r²SCAN gives Ga substituting for Cu (site 1 of 2) in Cu2ZnSnS4 in I-4 (1 in 10) a unit-cell parameter a of 5.451 Å, a unit-cell edge length c of 10.92 Å, an average of the 4 shortest interatomic distances from the doping site of 2.311 Å and a ΔV/V (per-atom volumes) of 2.315 %.
r²SCAN gives the point defect In_Mg in MgTaPd6 in P4/mmm (site fraction 1/4) a unit-cell parameter a of 3.946 Å, a unit-cell edge length c of 7.855 Å, an average of the 12 shortest interatomic distances from the doping site of 2.829 Å and a ΔV/V (per-atom volumes) of 0.656 %.
HSE06 gives the point defect Nb_Ta in Ca2Ta2O7 (calcium pyrotantalate) in C2/m (site fraction 1/6) a unit-cell parameter a of 6.690 Å, a cell parameter along the b axis of 9.742 Å, a unit-cell edge length c of 5.527 Å, an average of the 4 shortest interatomic distances from the doping site of 1.867 Å and a ΔV/V (per-atom volumes) of -0.102 %.
GGA-PBEsol predicts that IrCoCuSi in F-43m has a unit-cell parameter a of 5.712 Å.
r²SCAN predicts that In substituting for Hf in SrHfO3 in Pnma (1 in 8) has a unit-cell parameter a of 5.806 Å, a cell parameter along the b axis of 8.179 Å, a unit-cell edge length c of 5.775 Å, an average of the 6 shortest interatomic distances from the doping site of 2.138 Å and a ΔV/V (per-atom volumes) of 0.427 %.
r²SCAN gives the point defect Ag_Sr in SrSc2Te4 in P2_1/m (site fraction 1/4) a unit-cell parameter a of 4.221 Å, a cell parameter along the b axis of 14.76 Å, a unit-cell edge length c of 7.290 Å, an average of the 6 shortest interatomic distances from the doping site of 3.125 Å and a ΔV/V (per-atom volumes) of -0.521 %.
r²SCAN predicts that CdGa2Se2Te2 in C2 has a unit-cell parameter a of 8.396 Å, a cell parameter along the b axis of 11.26 Å and a unit-cell edge length c of 5.983 Å.
r²SCAN gives the point defect Si_Ge (site 3 of 3) in SnGe in P-6m2 (x_Si = 4.17%) a unit-cell parameter a of 4.320 Å, a unit-cell edge length c of 21.37 Å, an average of the 4 shortest interatomic distances from the doping site of 2.624 Å and a ΔV/V (per-atom volumes) of -0.230 %.
r²SCAN predicts that CuBiIn4Se8 in R3m has a unit-cell parameter a of 8.071 Å and a unit-cell edge length c of 19.69 Å.
r²SCAN gives Ti2InS in R3m a unit-cell parameter a of 3.363 Å and a unit-cell edge length c of 21.67 Å.
r²SCAN predicts that HgGaAlTe4 in I-4 has a unit-cell parameter a of 6.213 Å and a unit-cell edge length c of 11.93 Å.
HSE06 gives Te substituting for Mg in MgLa2GeO6 in R-3 (1 in 4) a unit-cell parameter a of 5.671 Å, a unit-cell edge length c of 13.15 Å, an average of the 6 shortest interatomic distances from the doping site of 2.326 Å and a ΔV/V (per-atom volumes) of 4.598 %.
r²SCAN predicts that the point defect Sc_Zr in monoclinic zirconium molybdate in C2/c (site fraction 1/4) has a unit-cell parameter a of 11.49 Å, a cell parameter along the b axis of 7.904 Å, a unit-cell edge length c of 7.505 Å, an average of the 8 shortest interatomic distances from the doping site of 2.226 Å and a ΔV/V (per-atom volumes) of 0.032 %.
GGA-PBEsol predicts that Hf2GeSiO8 in Cmm2 has a unit-cell parameter a of 6.428 Å, a cell parameter along the b axis of 6.473 Å and a unit-cell edge length c of 6.051 Å.
GGA-PBEsol predicts that NiCr2S4 in C2/m has a unit-cell parameter a of 11.85 Å, a cell parameter along the b axis of 3.330 Å, a unit-cell edge length c of 5.755 Å, a ρ of 4.766 g/cm3, a mean nearest-neighbour (NN) spacing of 2.305 Å and a conventional unit cell angle β of 116.7 °. When NiCr2S4 (C2/m) is measured, b = 3.405 Å (1.8 K, powder neutron diffraction, on the paper's own axes).
r²SCAN gives the point defect Ge_As in GaAs (gallium(III) arsenide) in P4_2/mnm (site fraction 1/16) a unit-cell parameter a of 6.909 Å, a unit-cell edge length c of 4.026 Å, an average of the 4 shortest interatomic distances from the doping site of 2.427 Å and a ΔV/V (per-atom volumes) of 0.054 %.
r²SCAN predicts that the point defect Bi_Sn (next to 4 Ge) in Sn2Ge3 in C2/c (site fraction 1/12) has a unit-cell parameter a of 6.070 Å, a cell parameter along the b axis of 30.47 Å, a unit-cell edge length c of 4.294 Å, an average of the 4 shortest interatomic distances from the doping site of 2.760 Å and a ΔV/V (per-atom volumes) of 1.608 %.
HSE06 gives Rb2MgClBr3 in Immm a unit-cell parameter a of 5.038 Å, a cell parameter along the b axis of 5.349 Å, a unit-cell edge length c of 17.20 Å, a ρ of 3.369 g/cm3, a mean nearest-neighbour (NN) spacing of 2.864 Å and a separation of the closest pair of atoms of 2.519 Å.
r²SCAN predicts that W4Mo in I4/m has a unit-cell parameter a of 7.077 Å and a unit-cell edge length c of 3.167 Å.
r²SCAN predicts that Ba2CuO4 in I4/mmm has a unit-cell parameter a of 4.008 Å and a unit-cell edge length c of 12.93 Å. Experiment gives Ba2CuO4 (I4/mmm) a = 3.85, c = 14.6 Å (film).
r²SCAN gives Hg3Zn3Se2Te4 in Pmm2 a unit-cell parameter a of 4.372 Å, a cell parameter along the b axis of 4.387 Å, a unit-cell edge length c of 18.63 Å, a ρ of 6.817 g/cm3, a mean nearest-neighbour (NN) spacing of 2.649 Å and an average distance d_avg from Zn to the 4 nearest atoms of 2.585 Å.
HSE06 predicts that the point defect Si_P in KPO2F2 (potassium difluorophosphate) in Pnma (site fraction 1/4) has a unit-cell parameter a of 8.295 Å, a cell parameter along the b axis of 6.200 Å, a unit-cell edge length c of 7.839 Å, an average of the 4 shortest interatomic distances from the doping site of 1.591 Å and a ΔV/V (per-atom volumes) of 2.013 %.
r²SCAN predicts that Na substituting for Nb in ilmenite-type LiNbO3 in R-3 (1 in 8) has a unit-cell parameter a of 5.239 Å, a unit-cell edge length c of 14.29 Å, an average of the 6 shortest interatomic distances from the doping site of 2.358 Å and a ΔV/V (per-atom volumes) of 1.587 %.
r²SCAN predicts that the point defect Au_Mg in chalcopyrite magnesium germanium arsenide (site fraction 1/8) has a unit-cell parameter a of 5.984 Å, a unit-cell edge length c of 10.96 Å, an average of the 4 shortest interatomic distances from the doping site of 2.551 Å and a ΔV/V (per-atom volumes) of -0.516 %.